Simulation summary

Compound	Space group	Theory	Average volume per atom [A^3/atom]	observed
Rb2LiCdF6	Fm-3m	MS0	15.0	-
orthorhombic scandium zirconium niobium carbide ScZr2NbC4	Imma, #74	PET-OMAD-S (machine-learned potential)	12.1	-
orthorhombic barium indium germanide Ba3In2Ge2	Immm, #71	PET-MAD-S 1.6 (machine-learned potential)	34.3	-
Sr4SbTe2Cl	I4/mmm	DFT-PBEsol	34.9	-
orthorhombic LiCN	Pnma, #62	DFT-HSE06	17.9	volume = 17.69 Å³/atom (diffraction)
tetragonal LuAlH5F	I4mm, #107	DFT-r2SCAN	13.5	-
rhombohedral barium palladium germanide BaPdGe2	R-3m, #166	DFT-PBEsol	23.1	-
monoclinic Mo3S5Te	Cm, #8	HSE06+D3	19.0	-
Li3MoO3F3	R3	DFT-HSE06	10.3	-
MgPt4Ni2Pd2	Imm2	MACE-MPA-0 (machine-learned potential)	14.6	-
cubic zinc oxide ZnO2	Fm-3m, #225	DFT-PBEsol	9.6	-
orthorhombic Hf2ZrCoNi2Al3	Amm2, #38	DFT-r2SCAN	15.5	-
orthorhombic gold indium antimonide Au3In5Sb	Imm2, #44	DFT-PBEsol	23.7	-
orthorhombic tantalum nickel silicide TaNi2Si2	Fmmm, #69	DFT-PBEsol	12.6	-
V5InC2	Immm	vdW-DF2	12.9	-
monoclinic magnesium aluminum sulfide Mg2Al2S5	C2/m, #12	rev-vdW-DF2	19.9	-